Simulation summary

According to r2SCAN+rVV10, arsenic on the selenium site (site 2 of 5) in ordered NbMoS1.5Se2.5 [#156] (1 in 15) has a cell parameter a of 3.344 Å, a length of lattice vector c of 25.29 Å, a mean distance between the dopant and its 3 nearest neighbours of 2.553 Å and a volume change per atom of -0.275 %.
At the HSEsol+SOC level, the (100) surface of ScBiO3 [P21/c] (13.0 Å film) shows a VBM depth below vacuum of 6.57 eV.
According to r²SCAN, phosphorus on the selenium site in Fr2PdSe2 [#71] (1 in 14) has a ΔE_sub of 1.62 eV.
According to HSE06+D3(BJ), ordered In7.5Ga4.5Te6Se5As [#8] (far pair) (remark: doubtful: the moment doesn't fit the electron count, so bands are partly filled on this k-mesh) has a theoretical electronic gap between occupied and empty levels of 0.000 eV, a net spin magnetic moment per cell of 1.5 μB and a largest on-site spin moment of 0.231 μB.
At the HSE06 level, Y substituting for Ba in BaNi3 [P63/mmc] (1 in 8) shows a ΔE_sub of -0.47 eV.
At the r²SCAN level, a neutral Zn vacancy in Zn2CrAl3O8 [R-3m] (28-atom cell) (remark: doubtful: the run may have ended in a false, metastable or unconverged electronic or spin state) shows a largest on-site spin moment of 2.143 μB.
At the N12-SX level, HfGe3Si2N8 [C2/m] shows a theoretical largest energy gap near the Fermi level of 2.527 eV and a theoretical electronic gap between occupied and empty levels of 2.527 eV.
According to HSE06, the (1 1 0) facet of Sc4TiO4Se4 [#12] (10.1 Å film) (remark: doubtful: it includes the strain energy of another functional's geometry) has a surface energy γ of 0.65 J m⁻².
At the r²SCAN level, Sn substituting for In (site 3 of 4) in In4Ga3N7 [Cm] (1 in 12) shows a cell parameter a of 5.857 Å, a b-axis lattice constant of 3.381 Å, a length of lattice vector c of 19.61 Å, a mean distance between the dopant and its 4 nearest neighbours of 2.068 Å and a volume change per atom of 0.261 %.
At the rev-vdW-DF2 level, the (10-10) facet of Ti2NbRu6Al3 [#164] (7.4 Å film) (remark: doubtful: it includes the strain energy of another functional's geometry) shows a surface energy γ of 2.90 J m⁻².
According to r2SCAN+D3(BJ), TiSnPtS6 [R3] has a volume per atom of 20.8 Å3/atom.
According to HISS, the (1 1 0) facet of Ti3FeRh2 [#123] (8.2 Å film) has a work function Φ of 4.41 eV.
According to HSE06, a neutral titanium monovacancy in Ti2PtSi2 [#127] (30-atom cell, from the pure elements) (remark: doubtful: it includes the strain energy of another functional's geometry) has a formation enthalpy of 2.40 eV.
Experiment gives undoped ZnS (8H, P63mc) a band gap of 3.83 eV. At the CAM-B3LYP level, I substituting for S (site 1 of 4) in 8H-ZnS [P63mc] (1 in 32) (remark: doubtful) shows a theoretical largest energy gap near the Fermi level of 2.645 eV, a net spin magnetic moment per cell of 0.500 μB and a largest on-site spin moment of 0.042 μB.
At the r²SCAN level, a neutral nitrogen monovacancy (next to 2 In, 3 Sc and 1 Y) in YSc4InN6 [#6] (24-atom cell, from the pure elements) shows a formation enthalpy of 2.81 eV.
At the PBEsol level, neutral antisite tellurium on the boron sublattice in Hf2BTe [#166] (28-atom cell, from the pure elements) shows a formation enthalpy of 1.05 eV.
According to PBEsol, a neutral Y-on-Pt antisite in YRhPt [Imma] (36-atom cell) (remark: doubtful: it relaxed to a cell whose proportions differ from the given one's by over 8%) has a density of states within about 0.4 eV of the Fermi energy of 0.718 states/eV per atom.
According to HSE06, K2NbSnO6 [Fm-3m] has a density of states within about 0.4 eV of the Fermi energy of 0.405 states/eV per atom.
According to GAM, the (0 0 1) facet of cadmium hexafluorozirconate [#225] (12.7 Å film) has a CBM depth below vacuum of 3.99 eV.
According to LDA, bromine on the oxygen site (site 3 of 8) in silica [#1] (1 in 32) has a net spin magnetic moment per cell of 1 μB and a largest on-site spin moment of 0.270 μB.
According to WC, ordered AlP0.5As0.5 [#122] has a formation energy from the elements of -0.54 eV/atom.
According to PET-OMAD-S (machine-learned potential), Ti substituting for Zr in ZrCuGa [F-43m] (1 in 8) has a ΔE_sub of 0.55 eV.
At the PBEsol level, MnFe7 [#139] shows a magnetization M of 1.95 μB/atom.
According to rVV10, ordered TiBr2I0.5Cl0.5 [#6] (remark: doubtful: the gap is so narrow that the bands may be crossed or inverted) has a theoretical bandgap of 0.03 eV.
At the PET-OMat-S+D3(BJ) (machine-learned potential) level, zinc on the aluminum site (site 2 of 2) in ordered In0.5Al0.5Sb [#160] (1 in 8) shows a ΔE_sub of 0.28 eV.
According to PBEsol, RhCo4Ga5 [#123] has a density of states within about 0.2 eV of the Fermi energy of 0.549 states/eV per atom, a G_VRH of 72.30 GPa, a VRH-averaged elastic modulus E of 193.8 GPa, a C11 of 246.6 GPa, a C12 of 189.2 GPa and a C13 of 169.4 GPa.
At the vdW-DF2 level, Rb2Hg4ScAlTe8 [#16] shows a hole effective mass (harmonic mean over directions) of 1.097 m0 and a mixing energy relative to RbHg2ScTe4 and RbHg2AlTe4 in the I222 structure of 1.748 meV atom⁻¹.
According to PBEsol, Lu3NbO7 [Cmcm] has a formation energy from the elements of -3.36 eV/atom.
According to r²SCAN, the (10-10) facet of La3RhAg2In3 [#189] (6.5 Å film) (remark: doubtful) has a density of states within about 0.2 eV of the Fermi energy of 0.825 states/eV per atom.
At the MS-PBEl level, the (1 0 0) facet of YbNi2P2 [#139] (11.5 Å film) (remark: doubtful) shows a density of states within about 0.2 eV of the Fermi energy of 0.468 states/eV per atom.
At the PBEsol level, gadolinium on the hafnium site in orthorhombic-II hafnium oxide (6.25% Gd) shows a cell parameter a of 5.552 Å, a b-axis lattice constant of 3.312 Å, a length of lattice vector c of 6.481 Å, a mean distance between the dopant and its 9 nearest neighbours of 2.360 Å and a volume change per atom of 1.450 %.
In the lab, LaAg (Pm-3m) shows a volume of 26.58 Å³/atom (diffraction). At the SevenNet-l3i5 (machine-learned potential) level, LaAg [#62] shows a volume per atom of 29.3 Å3/atom.